Calculated properties

a (11-20)-oriented ordered AlP0.75As0.25 surface [R3m] (9.8 Å film) was studied in PBE+D3, where its computed bandgap equals 0.94 eV. In experiments on Pt1 S2 (P-3m1), the optical gap is 1.6 eV (nanostructure, 1 layer). A 2D slab of Pt1 S2 [P-3m1] (4 layers) was studied in r²SCAN+rVV10, where its computed bandgap equals 1.02 eV. Within DFT (LDA), Ba1 Ca2 Nb4 O12 Sr1 [I4mm] is found to have a computed bandgap of 0.00 eV. Within HSEsol, a (11-20)-oriented C1 Ge1 surface [R-3m] (8.1 Å film) is found to have a computed bandgap of 0.00 eV. Within HSE06@PBE, Au1 Rb1 [Pm-3m] is found to have a computed bandgap of 0.49 eV. Al1 O3 Y1 [R-3c] was studied in r²SCAN+rVV10, where its computed bandgap equals 5.65 eV. a (0001)-oriented Pd2 Rh1 surface [P-3m1] (13.5 Å film) was studied in DFT-PBE, where its computed bandgap equals 0.00 eV. Hf1 S1 Se2 Sn1 Te1 [P1] was studied in PBE0, where its computed bandgap equals 2.10 eV. In experiments on bulk MgSiN2 (wurtzite-type superstructure, orthorhombic, Pna21), the band gap is 5.6 eV (powder, X-ray absorption and emission spectroscopy). The (110) surface of chalcopyrite MgSiN2 [I-42d] (8.2 Å film) was studied in HSE06@PBE, where its computed bandgap equals 3.76 eV. Within HSE06@PBE, Al2 C1 O1 [P-6m2] is found to have a computed bandgap of 3.11 eV. Within DFT-r2SCAN, a (010)-oriented Ge2 O8 Si1 Zr1 surface [Cmmm] (9.6 Å film) is found to have a computed bandgap of 2.44 eV. When bulk CdSe (P63mc) is measured, the band gap is 1.74 eV (300 K). Within DFT-PBEsol, a (10-10)-oriented hexagonal CdSe surface (15.2 Å film) is found to have a computed bandgap of 0.95 eV. A (110)-oriented film of Al1 As1 (about 10 Å thick, with P for the outermost As) was studied in DFT-PBE, where its computed bandgap equals 0.83 eV. When bulk Cr1 Ge1 Te3 (R-3) is measured, the band gap is 0.6 eV (indirect, approximate). Within DFT-HSE06, a 2D slab of Cr1 Ge1 Te3 [R-3] (1 layer) is found to have a computed bandgap of 0.99 eV. Experiment gives B1 N1 (P-6m2) an optical gap of 6.15 eV (nanostructure, 1 layer, 4 K, deep-UV reflectance contrast). A 2D slab of B1 N1 [P-6m2] (1 layer) was studied in revTPSS, where its computed bandgap equals 4.87 eV. a (11-20)-oriented ordered Ga0.25Al0.75Sb surface [R3m] (8.8 Å film) was studied in DFT (LDA), where its computed bandgap equals 0.77 eV. Al1 Hf3 N1 [Cmcm] was studied in DFT-PBEsol, where its computed bandgap equals 0.00 eV. Experiment gives bulk KO3Cl (P21/m) a band gap of 8.0 eV (reflection and photoemission yield spectra). Within HSE06@PBE, the (010) surface of monoclinic KO3Cl [P21/m] (5.6 Å film) is found to have a computed bandgap of 6.96 eV. chalcopyrite BeSiN2 [I-42d] was studied in DFT-HSE06, where its computed bandgap equals 4.84 eV. a (11-20)-oriented C2 Si1 surface [P3m1] (7.3 Å film) was studied in r²SCAN+rVV10, where its computed bandgap equals 0.00 eV. Within DFT-PBEsol, As1 Nb1 P1 [Cm] is found to have a computed bandgap of 0.00 eV. O7 Ta1 Y3 [Cmcm] was studied in DFT-HSE06, where its computed bandgap equals 5.03 eV. a (110)-oriented Na2 S1 surface [Fm-3m] (15.8 Å film) was studied in DFT-PBE, where its computed bandgap equals 2.38 eV. Within PBE+D4, ordered CdSe0.5S0.5 [P-4m2] is found to have a computed bandgap of 0.74 eV.